a hexagonal InGaO3(10-10) slab (P6_3/mmc) was studied in band alignment in G0W0 (on r2SCAN's bands), where its E_vac − E_VBM at the G0W0 level equals 7.83 eV, its E_vac − E_CBM (G_0W_0) equals 4.14 eV, its CBM energy above the H⁺/H₂ redox level at pH 7 (G₀W₀) equals -0.11 eV, its hole driving force for water oxidation (G0W0, pH 7) equals 2.58 eV and its limiting overpotential available for splitting neutral water at the most stable facet from one-shot GW equals -0.11 eV.

Within HSE, LuAP (LuAlO3) is found to have a magnetic moment per atom of 0.00 μB/atom.

Within r²SCAN, La2Pd6Zn (P-3m1) is found to have a calculated density of 9.57 g/cm^3, a decomposition energy (negative if stable) of 19 meV atom⁻¹, a cohesive energy of 4.57 eV atom⁻¹ and a density of states at the Fermi energy of 0.26 per eV per atom.

Within HSE, Ca8Mn8VSi7O32 (Cm) is found to have a calculated VBM–CBM gap of 3.04 eV.

Within r²SCAN, Ca12(SO)(O2)5F12 (P1) is found to have a magnetic moment per atom of 0.00 μB/atom.

Be31FeO32 (Fmm2) was studied in r²SCAN, where its shear modulus G equals 129 GPa and its E equals 322 GPa.

ilmenite-type LiNbO3 (R-3) was studied in HSE, where its calculated min. direct gap equals 5.50 eV. In the lab, LiNbO3 (R3c) shows a smallest direct gap of 4.12 eV (optical absorption).

Within r²SCAN, TaW3BeB3 (Pmm2) is found to have a shear modulus G of 221 GPa and an E of 540 GPa.

CoC2N4H2 (Pnnm) was studied in r2SCAN+rVV10, where its volume per atom equals 10.0 Å^3/atom. Measurements on it find a volume of 10.48 Å³/atom (293 K, diffraction).

Within r2SCANh, Ca32Ti7NbN32 (P1) (remark: the magnetic order is undecided) is found to have a maximum atomic magnetic moment μ_max of 0.04 μ_B and a magnetization of 0.01 T.

Ti2TaSn (Cmcm) was studied in r²SCAN, where its formation enthalpy equals -0.30 eV atom⁻¹.

BaCu2SnS4 (P3_121) (elements: metals) was studied in r2SCAN+rVV10 (remark: another defect is cheaper), where its lowest antisite pair formation energy equals 1.78 eV.